Computed values

crystal  symmetry  system  theory  remark  result  measured
tetragonal Sr2TiMoO6  I4/m, #87  aluminum atom occupying a titanium lattice site, 1 in every 4 substituted  GGA-PBEsol  -  cell length a 5.521 Å; unit cell dimension c 7.808 Å; average of the 6 shortest interatomic distances from the doping site 1.915 Å; ΔV_atom/V_atom -1.278 %  -
SrLa  P-6m2  -  GGA-PBEsol  -  cell length a 3.852 Å; unit cell dimension c 6.443 Å; D_calc 4.544 g/cm3; avg. NN distance r_NN 3.852 Å; shortest interatomic distance d_min 3.852 Å  -
orthorhombic ordered Si0.5Ge0.5  Cmc2_1, #36  gallium atom occupying a silicon lattice site, biaxial ε_∥ = +2.4% on (10-10), 12.5% Ga  GGA-PBEsol  -  cell length a 4.007 Å; lattice parameter b 6.679 Å; unit cell dimension c 6.618 Å; average of the 4 shortest interatomic distances from the doping site 2.461 Å; ΔV_atom/V_atom -0.430 %  -
orthorhombic Ge2N2O  Cmc2_1, #36  -  r²SCAN  -  cell length a 9.340 Å; lattice parameter b 5.782 Å; unit cell dimension c 5.130 Å; D_calc 4.537 g/cm3; avg. NN distance r_NN 1.787 Å; average nearest-neighbor distance around Ge (CN = 4) 1.813 Å  a = 9.312, b = 5.755, c = 5.105 Å (time-of-flight neutron diffraction, on the paper's own axes)
tetragonal YC2  I4/mmm  Sc substituting for Y, 1 in 8  r²SCAN  -  cell length a 3.653 Å; unit cell dimension c 6.139 Å; average of the 10 shortest interatomic distances from the doping site 2.564 Å; ΔV_atom/V_atom -1.999 %  -
spinel Ni3O4  -  manganese atom occupying a nickel lattice site (4-fold site), 1 in every 12 substituted  GGA-PBEsol  doubtful  cell length a 8.056 Å; average of the 4 shortest interatomic distances from the doping site 1.879 Å; ΔV_atom/V_atom 1.497 %  -
monoclinic arsenic(III) selenide  C2/m, #12  -  PBE+D3(BJ)  -  cell length a 13.20 Å; lattice parameter b 3.746 Å; unit cell dimension c 9.259 Å; D_calc 5.642 g/cm3; avg. NN distance r_NN 2.538 Å; ∠(a, c) of the conventional cell 96.11 °  a = 13.37, b = 3.73, c = 9.31 Å (powder, diffraction, on the paper's own axes); As2Se3 (amorphous): density = 4.62 g/cm³ (bulk glass)
rock-salt CsH  Fm-3m  -  GGA-PBEsol  -  cell length a 6.254 Å; D_calc 3.636 g/cm3; avg. NN distance r_NN 3.127 Å; average nearest-neighbor distance around Cs (CN = 6) 3.127 Å  a = 6.38 Å (NaCl type (B1)), density = 3410 kg/m³, or 3.41 g/cm³ (298 K)
rock-salt TaC  Fm-3m  -  GGA-PBEsol  -  cell length a 4.440 Å; D_calc 14.64 g/cm3; avg. NN distance r_NN 2.220 Å; average nearest-neighbor distance around Ta (CN = 6) 2.220 Å  a = 4.456 Å, density = 14.5 g/cm³ (NaCl type, X-ray density)
monoclinic ordered Ta0.25Nb0.75P  Pm, #6  -  GGA-PBE  -  cell length a 6.384 Å; lattice parameter b 3.337 Å; unit cell dimension c 6.589 Å  -
orthorhombic ordered Hf0.5Zr0.5O2  Cmmm, #65  -  GGA-PBE  -  cell length a 6.896 Å; lattice parameter b 6.911 Å; unit cell dimension c 3.245 Å  -
hexagonal manganese diboride  P6/mmm, #191  cobalt atom occupying a manganese lattice site, 1 in every 8 substituted  GGA-PBEsol  -  cell length a 2.987 Å; unit cell dimension c 2.866 Å; average of the 12 shortest interatomic distances from the doping site 2.235 Å; ΔV_atom/V_atom -0.538 %  -